[PET-OMat (a learned potential that was trained on PBE), at its own relaxed structure and not DFT's] tetragonal rutile stannic oxide: mean atomic volume = 12.6 Å3/atom; vs lab value: volume 11.91 Å³/atom (diffraction)
[AM05] KEuSiS4 in P21: mean atomic volume = 25.6 Å3/atom; vs lab value: volume 24.64 Å³/atom (170 K, diffraction)
[r2SCAN+rVV10] tetraindium tritelluride (In4Te3) in Pnnm: mean atomic volume = 32.1 Å3/atom; vs lab value: volume 31.62 Å³/atom (diffraction)
[PBE+D3] hexagonal diiron phosphide: mean atomic volume = 10.8 Å3/atom; vs lab value: volume 11.42 Å³/atom (85 K, diffraction)
[PET-OMat (a learned potential that was trained on PBE), at its own relaxed structure and not DFT's] Fe3Al2Si4 in Cmcm: mean atomic volume = 12.5 Å3/atom; vs lab value: volume 12.81 Å³/atom (293 K, diffraction)
[PBE+U] copper iron diselenide (CuFeSe2) in P-42m: mean atomic volume = 23.3 Å3/atom; vs lab value: CuFeSe2 (P-42c): volume 21.12 Å³/atom (diffraction)
[r²SCAN] zirconium(IV) chloride (ZrCl4) in P2/c: mean atomic volume = 29.5 Å3/atom; vs lab value: volume 27.82 Å³/atom (diffraction)
[r2SCAN+rVV10] barium diazide (Ba(N3)2) in P21/m: mean atomic volume = 15.9 Å3/atom
[GGA-PBE] wurtzite magnesium telluride in P63mc: mean atomic volume = 34.5 Å3/atom; vs lab value: volume 33.00 Å³/atom (diffraction)
[AFQMC] chrysoberyl (beryllium aluminum oxide), r²SCAN-relaxed geometry (remark: in a supercell of 28 atoms, carried to the infinite crystal by the RPA): mean atomic volume = 8.2 Å3/atom; vs lab value: volume 8.14 Å³/atom (diffraction)
[LAK] helvite (Be3Mn4Si3O12S): mean atomic volume = 12.4 Å3/atom; vs lab value: volume 12.14 Å³/atom (diffraction)
[GGA-PBEsol] chalcopyrite copper aluminium diselenide: mean atomic volume = 21.3 Å3/atom; vs lab value: volume 21.54 Å³/atom (diffraction)